Simulation summary

In experiments on Na5Al3F14 (P4/mnc), a = 7, c = 10.39 Å (chiolite, powder, 298 K, X-ray diffraction). We ran HSE06 on chiolite Na₅Al₃F₁₄ and found that its lattice parameter a is 7.046 Å and its c lattice constant is 10.459 Å.
Measurements on Y3Al5O12 (Ia-3d) find an optical gap of 6.9 eV (295 K, host exciton peak). We ran DD-r2SCANH with spin-orbit coupling on YAG (Y3Al5O12) (Ia-3d) (on the r2SCAN structure) and found that its calculated band gap E_g is 7.77 eV.
In the lab, MgWO4 (P2/c) shows a static permittivity of 18 (298 K, component eps11, 5-500 kHz). When wolframite-type MgWO4 (P2/c) is calculated with PBE+D3, the low-frequency dielectric constant is 14.0.
As measured, K3Cu3Th2S7 (Pbcn) has a volume of 23.32 Å³/atom (273 K, diffraction). We ran r2SCAN-L on K₃Cu₃Th₂S₇ (Cmcm, no. 63) and found that its volume per atom is 23.5 A^3/atom.
In the lab, Er (P63/mmc) shows a volume of 30.50 Å³/atom (43 K, diffraction). We ran MS2 on Er (erbium) (P6₃/mmc, no. 194) and found that its volume per atom is 29.4 A^3/atom.
As measured, ZrSiS (P4/nmm) has a volume of 16.95 Å³/atom (diffraction). We ran r2SCAN+rVV10 on ZrSiS (zirconium silicon sulfide) (P4/nmm, no. 129) and found that its volume per atom is 17.0 A^3/atom.
Measurements on Mo5Si3 (I4/mcm) find a volume of 14.17 Å³/atom (diffraction). We ran PBEsol on tetragonal pentamolybdenum trisilicide and found that its volume per atom is 14.1 A^3/atom.
We ran r2SCAN+D4 on LuRh₂ Laves phase and found that its magnetic moment per atom is 0.00 μB/atom.